Calculated properties

Ti3Ag (space group Pm-3n, #223) (-3% (001) biaxial strain, out-of-plane dimension fixed) was studied in EAM (force field) (remark: without LO-TO splitting), where its highest zone-center phonon equals 429 cm⁻¹.

AlBN2 (space group R3m) (at 5 GPa) was studied in r²SCAN (remark: doubtful), where its lattice thermal conductivity along the c axis at 300 K equals 39.10 W/(m K).

Within PBEsol, B2 PdCu (space group Pm-3m) is found to have a density of states within about 0.2 eV of the Fermi level of 1.016 states/eV per atom, a mean Fermi velocity of 2.963 10⁵ m/s, a Drude plasma energy (mean over directions) of 5.966 eV and a resistivity times mean free path, ρλ (mean over directions) of 8.585 10⁻¹⁶ Ω m².

Rb4Li4Te3Se (space group I4mm, #107) was studied in WC (remark: doubtful: it includes the strain energy of another functional's geometry), where its formation energy equals -1.09 eV per atom.

Within r2SCAN+rVV10, FeRh2In (space group P4/mmm) is found to have a magnetic moment of 1.17 μB per atom.

Within PET-OMat-S (machine-learned potential), VCo3Al2 (space group P4/mmm, #123) (uniaxial strain ε = -1.2% along [001]) (remark: without LO-TO splitting) is found to have a highest zone-center phonon of 363 cm⁻¹.

Within SevenNet-l3i5 (machine-learned potential), Rb4Br2IClF4 (space group Amm2, #38) is found to have a lowest optical phonon at the zone centre (negative if imaginary) of 38.65 cm⁻¹.

Pb3Si5 (space group I-42m, #121) was studied in HSE12 (remark: without LO-TO splitting), where its highest zone-center phonon equals 458 cm⁻¹.

KNa2Au3SbP (space group R3m, #160) ((0001) biaxial strain, ε = -0.8%) was studied in r²SCAN, where its energy relative to the unstrained cell equals 0.543 meV/atom and its mean in-plane stress, positive in tension equals -0.444 GPa.

NaAgF2 (space group P2_1/m, #11) (uniaxial strain ε = +1% along [100]) was studied in LDA, where its energy relative to the unstrained cell equals 0.324 meV/atom and its uniaxial stress, positive in tension equals 0.818 GPa.

Within MS2, Pd7Zn (space group Fm-3m, #225) (lattice parameters set to Au7Zn values) is found to have a density of states within about 0.2 eV of the Fermi level of 1.644 states/eV per atom.

Within PBEsol, ScMoFe4 (space group F-43m, #216) is found to have a bulk modulus of 126 GPa.

Cu2InAlS2Se2 (space group P1, #1) was studied in r²SCAN, where its formation energy equals -0.73 eV per atom.

Within r²SCAN, LuSeF (space group P4/nmm, #129) is found to have a volume of 16.8 Å³ per atom.

Cr4In (space group P-1) was studied in r2SCAN-L, where its volume equals 13.0 Å³ per atom.

Within MACE-MPA-0+D3(BJ) (machine-learned potential), Be2Mg2SeTe3 (space group P-4m2, #115) (remark: without LO-TO splitting) is found to have a highest zone-center phonon of 485 cm⁻¹.

SrAuSb (space group P6_3/mmc, #194) was studied in PET-OMat-S (machine-learned potential), where its volume equals 29.0 Å³ per atom. Measurements on SrAuSb (P63/mmc) find a volume of 27.40 Å³/atom (diffraction).

Within PBEsol, GaAl2As3 (space group P3m1) (+0.8% biaxial strain in the (11-20) plane) is found to have a volume of 23.2 Å³ per atom.

Within PET-OMAD-S (machine-learned potential), Cd2MgTe3 (space group Imm2, #44) is found to have a volume of 33.9 Å³ per atom.

Ti3MoIr2 (space group Cmmm, #65) ((001) biaxial strain, ε = +1%) was studied in r²SCAN, where its lowest optical phonon at the zone centre (negative if imaginary) equals 109.7 cm⁻¹.

Sr5SSe4 (space group I4/mmm, #139) was studied in MACE-MPA-0 (machine-learned potential), where its elastic constant C44 equals 24.03 GPa, its Poisson's ratio (Hill average) equals 0.225, its longitudinal speed of sound in a polycrystal equals 4.394 km/s, its transverse speed of sound in a polycrystal equals 2.616 km/s and its elastic Debye temperature equals 275.6 K.

Within HISS, rock-salt TiC (space group Fm-3m) (+1% uniaxial strain along [111]) is found to have a calculated band gap of 0.00 eV.

Within MACE-MPA-0 (machine-learned potential), pyrite-type SiO2 (space group Pa-3) is found to have a highest zone-centre vibration of the computed cell of 798.8 cm⁻¹.

Within HSE06, Au3BiS4 (space group I-42m) is found to have a lowest optical phonon at the zone centre (negative if imaginary) of 20.01 cm⁻¹.